First-principles data

Formula	Symmetry	System	measured	Functional	Remark	Result
CdCl2	R-3m	sheet, 5 layers	bulk CdCl2 (R-3m): band gap 6.4 eV (single crystal, near-normal-incidence reflectance)	HSE06@PBE	-	theoretical VBM–CBM gap 4.9 eV
B8 aluminium phosphide	-	O substituting for P (O_P), 1 of 24 replaced	-	MACE-MPA-0 (machine-learned potential)	-	substitution energy -3.5 eV
CuUPO	P4/nmm, #129	(100) slab, 3.7 Å thick	-	PBEsol	-	surface formation energy 1.4 J/m2
3R-silver indium oxide	-	Re substituting for In (Re_In), 1 of 7 replaced	-	MS-B86bl	doubtful: the moment doesn't fit the electron count, so bands are partly filled on this k-mesh	net spin magnetisation per cell 3.024 Bohr magnetons; maximum site-projected spin moment 2.395 Bohr magnetons
Co5V4Sb5	I-4, #82	neutral antisite Sb on the vanadium sublattice (Sb_V), simulation box of 28 atoms	-	r²SCAN	-	mean radial displacement of the defect's first coordination shell (positive outward) 0.053 angstrom; maximum atomic displacement in the host lattice 0.105 angstrom
Mo2O3 (molybdenum sesquioxide)	-	(10-11) surface slab, roughly 10 Å in thickness, outermost O sites occupied by S	-	PBEsol	-	work function 5.5 eV
D022 NbPd3	I4/mmm	Ca substituting for Nb, 1 in 9	-	HSE06	-	DOS near EF (about ±0.4 eV) 0.328 states/eV per atom
Cu2Mg2Ca	P-1, #2	-	-	LDA	-	volume per atom 20 Å^3/atom
Cu4NiPt4	-	(001) surface slab, thickness: approx. 7 Å, indexing: ordered cell, substitution: Li for outermost Cu	-	WC	-	theoretical VBM–CBM gap 0.0 eV
AlZnPdBa	R3m, #160	(11-20) slab, 10.9 Å thick	-	PBEsol	-	theoretical VBM–CBM gap 0.0 eV
NbRb2Cl6	Fm-3m, #225	-	-	HSE06	-	theoretical VBM–CBM gap 0.0 eV
Sn2MoO6	P4_2/mnm, #136	-	-	PBEsol+DMFT	-	maximum long-time d-shell magnetic moment in the paramagnetic phase 1.807 Bohr magnetons; largest instantaneous d-shell moment m_inst 2.151 Bohr magnetons